{"compound": "rock-salt lithium iodide", "method": "HSE06", "unit-cell edge length a [Å]": 5.984, "calculated density [g cm⁻³]": 4.149, "mean nearest-neighbour distance [Å]": 2.992, "minimum interatomic distance [Å]": 2.992, "lab value": "a = 6 Å (rock salt, X-ray diffraction), density = 4.061 g/cm³ (NaCl structure, 298 K, X-ray density, X-ray diffraction)"}
{"compound": "gamma-palladium dichloride", "system": "freestanding sheet, 1 layer", "method": "rev-vdW-DF2", "ionization potential [eV]": 6.5}
{"compound": "HfZrIr2W2", "space_group": "Imm2", "method": "MACE-MPA-0 (machine-learned potential)", "bulk modulus [GPa]": 253}
{"compound": "Cs3As2Cl9", "space_group": "P-3m1", "system": "Ba substituting for Cs (site 2 of 2), 1 in 6", "method": "r2SCAN+D3(BJ)-ATM", "net magnetic moment of the simulation cell (spin only) [Bohr magnetons]": 1, "largest atomic spin magnetic moment [Bohr magnetons]": 0.399}
{"compound": "Hf3TiTe8", "space_group": "R-3m", "system": "sheet, 2 layers", "method": "r2SCAN+D3(BJ)", "remark": "doubtful", "DOS within ~0.2 eV of E_F [states/eV per atom]": 0.205}
{"compound": "monoclinic Bi2Mg", "space_group": "C2/m", "method": "r2SCAN", "unit-cell edge length a [Å]": 11.49, "cell parameter along the b axis [Å]": 3.456, "c [Å]": 9.918}
{"compound": "orthorhombic Ni4CoFe", "space_group": "Pmm2", "system": "(110) facet, 4.0 Å film", "method": "HSE06", "workfunction [eV]": 4.4}
{"compound": "tetragonal Cu5Au4Ni", "space_group": "P4/mmm", "method": "optPBE-vdW", "remark": "doubtful: it includes the strain energy of another functional's geometry", "heat of formation [eV/atom]": 0.0}
{"compound": "tetragonal InCuNi2", "space_group": "I-4m2", "system": "(100) facet, 7.5 Å film", "method": "LDA", "remark": "doubtful: it includes the strain energy of another functional's geometry", "specific surface energy [J m⁻²]": 2.0}
{"compound": "tetragonal WNbGe2Si2", "space_group": "P4mm", "method": "HISS", "DOS within ~0.4 eV of E_F [states/eV per atom]": 0.197}
{"compound": "orthorhombic Zn2MgO3", "space_group": "C222_1", "system": "(110) facet, 8.6 Å film", "method": "HSE06", "theoretical bandgap [eV]": 2.9, "lab value": "Zn2MgO3 (alloy, P63mc): band gap = 3.99 eV (film, optical transmission)"}
{"compound": "tetragonal VY2AsO8", "space_group": "I-4m2", "system": "(100) facet, 3.5 Å film", "method": "HSE06", "specific surface energy [J m⁻²]": 0.7}
{"compound": "InIr2Ca2", "system": "(100) thin film, about 10 Å thick (on the ordered crystal's own axes), with Ba for the outermost Ca", "method": "HSE06", "DOS within ~0.2 eV of E_F [states/eV per atom]": 0.383}
{"compound": "Ru5GeSi4", "space_group": "P4/mmm", "system": "(110) surface, 4.1 Å film", "method": "r2SCAN", "DOS within ~0.2 eV of E_F [states/eV per atom]": 0.661}
{"compound": "tetragonal Mn2MgTe4", "space_group": "I4_1/amd", "system": "Vac_{Mg}⁰, 28-atom cell, from the pure elements", "method": "HSE06", "remark": "doubtful: it includes the strain energy of another functional's geometry", "formation enthalpy [eV]": 2.5}
{"compound": "monoclinic SnSrS2", "space_group": "Cm", "system": "(010) facet, 8.8 Å film", "method": "TASK", "electron affinity (EA) [eV]": 1.8}